In the lab, Si3N4 (Fd-3m) shows a band gap of 5.05 eV. Calculations on beta-Si3N4 with r²SCAN yield a calculated band gap of 4.99 eV. With r²SCAN, we obtain for ZnTl2SiSe4 (I-42m) a calculated band gap of 0.86 eV.